hafnium oxide (HfO2) in C2/m, under biaxial strain of +0.8% in the (100) plane
functional: r2SCAN
atomic volume: 14.4 Å³/atom
measured: unstrained HfO2 (P21/c): volume 11.53 Å³/atom (diffraction)

ScAgCoF6 (scandium silver cobalt fluoride) in P321
functional: r2SCAN
total magnetic moment per atom: 0.33 μB per atom

tin disulfide (SnS2), 2D sheet, +3% in-plane biaxial strain
functional: PBE+D3(BJ)
lowest zone-center optical phonon frequency (negative if imaginary): 188.1 1/cm

galena (PbS) in Fm-3m, +1.2% uniaxial strain along [001]
functional: PBEsol
ρ_calc: 7.649 g/cm³
mean nearest-neighbor separation: 2.949 Å
shortest Pb nearest-neighbour distance: 2.949 Å
distance from lead to the furthest atom in its first coordination sphere: 2.987 Å
mean strain normal to the load axis: -0.113 %
measured: unstrained PbS (galena, Fm-3m): density 7.597 g/cm³ (at STP)

boron nitride (BN) in P-6m2, under biaxial strain of +4.5% in the (0001) plane
functional: LDA
atomic volume: 9.2 Å³/atom
measured: unstrained BN (F-43m): volume 5.91 Å³/atom (diffraction)

ordered Ge0.125Si0.875C in P3m1
functional: r2SCAN+rVV10
direction-averaged hole mass mh (harmonic mean): 0.602 m₀

Cd2ZnTe3 in P3m1, -1.2% biaxial strain in the (0001) plane
functional: HSE06@PBE
theoretical Eg (direct): 1.283 eV

Sc5AlN6 in P4/mmm
functional: PBEsol
ρ_calc: 4.306 g/cm³
mean nearest-neighbor separation: 2.149 Å
a: 3.134 Å
c-axis lattice parameter: 13.19 Å
mean distance between the aluminum site and the 6 closest atoms: 2.165 Å

ZnReS4 (zinc rhenium sulfide) in P2/m
functional: PBE
DOS near EF (about ±0.2 eV): 0.465 states/eV per atom

TiKOSe in Pmm2, under biaxial strain of +0.75% in the (100) plane
functional: PBEsol
DOS near EF (about ±0.2 eV): 0.539 states/eV per atom
Fermi-surface average of vF: 1.993 10⁵ m/s
spin polarization near the Fermi level: 95.48 %
maximum site-projected spin moment: 0.572 μB
strain energy Es: 0.599 meV atom⁻¹
mean biaxial stress (tension positive): 0.723 GPa

Zr3TaC4 (zirconium tantalum carbide) in R-3m
functional: r2SCAN+SOC
DOS near EF (about ±0.2 eV): 0.226 states/eV per atom

ReWS2Se2 in P-6m2
functional: PBE+D3(BJ)
ρ_calc: 9.022 g/cm³
mean nearest-neighbor separation: 2.473 Å
a: 3.153 Å
c-axis lattice parameter: 12.66 Å
mean distance between the tungsten site and the 6 closest atoms: 2.410 Å

Ga2AlP3 in P3m1
functional: PBE+D3(BJ)
ΔEf: -0.46 eV atom⁻¹

ScGa3O6 (scandium gallium oxide) in R3
functional: PBEsol
ρ_calc: 5.701 g/cm³
mean nearest-neighbor separation: 1.946 Å
a: 5.084 Å
c-axis lattice parameter: 13.67 Å
mean distance between the gallium site and the 6 closest atoms: 2.015 Å

NaZnSb in P4/nmm
functional: r2SCAN
remark: doubtful
DOS near EF (about ±0.2 eV): 0.069 states/eV per atom

YInN2 (yttrium indium nitride) in P-4m2
functional: r2SCAN
electron band mass: 0.23 m₀